Calculated properties

[PET-OMat-S (machine-learned potential)] Ba2SrRuO6 (I4/m, tetragonal), (001) in-plane biaxial strain of -1% (remark: not the ground state; without LO-TO splitting): highest Γ-point phonon frequency = 699 cm-1
[PET-OMat-S (machine-learned potential)] MgCu2SnSe3Te (Cm, monoclinic) (remark: without LO-TO splitting): highest Γ-point phonon frequency = 274 cm-1
[r²SCAN] CoGe2 (Cmce): unit-cell parameter a = 10.79 angstrom, lattice constant b = 5.603 angstrom, length of lattice vector c = 5.606 angstrom, mass density = 8.003 g/cc, avg. NN distance rNN = 2.447 angstrom, minimum distance from Co to its nearest neighbors = 2.441 angstrom [experimental value: CoGe2 (face-centered orthorhombic): density 7.5 g/cm³]
[HSE] Z-phase TaCrN (P4/nmm), -1.5% biaxial strain in the (001) plane: theoretical band gap Eg = 0.00 eV
[r²SCAN] KTlS3 (Cmc21, orthorhombic), shear strain of +3.38% between the [001] and [010] directions: theoretical minimum direct band gap = 1.210 eV
[PBEsol+DMFT] CaCo2SiSb (I4mm, tetragonal), (001) in-plane biaxial strain of +2.4%: largest local d moment surviving at long times in the paramagnet = 0.251 Bohr magnetons, largest instantaneous d-shell magnetic moment = 1.380 Bohr magnetons, m*/m_band = 1.448
[HISS] HfW (Fd-3m, cubic): theoretical band gap Eg = 0.00 eV
[GGA-PBEsol] MgHfIrZn (F-43m), on the lattice of MgTiIrZn: electronic density of states near the Fermi level (within about 0.2 eV) = 0.528 states/eV per atom, avg. Fermi velocity vF = 4.888 10⁵ m/s, intraband plasma frequency ωp (isotropic average) = 4.863 eV, ⟨ρλ⟩ (orientational average) = 10.66 10⁻¹⁶ Ω m²
[PET-OMat-S (machine-learned potential)] MgCdGe2As4 (I-4), -1% uniaxial strain along [100]: total energy per atom referenced to zero strain = 0.335 meV/atom, σ (uniaxial, tension positive) = -0.443 GPa
[r²SCAN] BaBiBS4 (C2/m, monoclinic): unit-cell parameter a = 15.16 angstrom, lattice constant b = 6.269 angstrom, length of lattice vector c = 7.679 angstrom, mass density = 4.503 g/cc, avg. NN distance rNN = 2.208 angstrom, lattice angle β of the conventional cell = 101.3 deg [experimental value: a = 14.989, b = 6.246, c = 7.559 Å (single crystal, 293 K, single-crystal diffraction, on the paper's own axes)]
[GGA-PBEsol] MgAg2Se4 (I41/a): K0 = 55 GPa
[r²SCAN] Mg3Hg2Te5 (R3m, rhombohedral), under 4 GPa: theoretical band gap Eg = 1.03 eV